Computed values

Q: What does PBEsol give for zinc-blende InP in F-43m?
A: The bulk modulus is 67 GPa.
Experimentally, it has a bulk modulus of 71 GPa (from measured elastic constants).

Task: estimate the PBE result for hexagonal ReSnSe4 in P-6m2, hexagonal.
Answer: density of states within about 0.2 eV of the Fermi level 0.553 states/eV per atom